Formula; Space group; Theory; Enthalpy of formation [eV atom⁻¹]; experiment
LaMnSiF; P4/nbm; DFT (r2SCAN); -1.9; -
CoMnSe2; I-42d; DFT (r2SCAN); -0.6; -
CmNiSnH2; P63/mmc; DFT (r2SCAN); -0.5; -
Ce4Fe3B6; R-3m; DFT (r2SCAN); -0.4; -
ScNi2; Fd-3m; DFT (r2SCAN); -0.5; formation enthalpy -129 kJ/mol, or -0.446 eV per atom (give or take 0.024, by direct synthesis calorimetry)
ZnTh(BO3)2; P-4n2; DFT (r2SCAN); -2.9; -
CsFe2AsS; I4mm; DFT (r2SCAN); -0.6; -
Mn5Ir2PtTe2; P4/nmm; DFT-PBE; -0.3; -
Sr3AlO4F; I4/mcm; DFT (r2SCAN); -3.4; -
Ba2CuTeO6; I4/mmm; DFT (r2SCAN); -2.0; -
Mn2OCl4; I41/amd; r2SCAN+U; -1.2; -
cubic perovskite CsMnCl3; -; r2SCAN+U+rVV10; -2.0; CsMnCl3 (CsMnCl3-I, rhombohedral, R-3m): formation enthalpy -228.8 kcal/mol (298 K, solution calorimetry)
CrMoO3; R-3; r2SCAN+U; -2.1; -
Ni2In-type MnCoSi; -; DFT (r2SCAN); -0.4; -
CaMgFeAs2; P3m1; DFT (r2SCAN); -0.8; -
Mn6NiZnSn; P3m1; DFT (r2SCAN); -0.1; -
LiCa4SbAs2O; I4/mcm; r2SCAN+rVV10; -1.6; -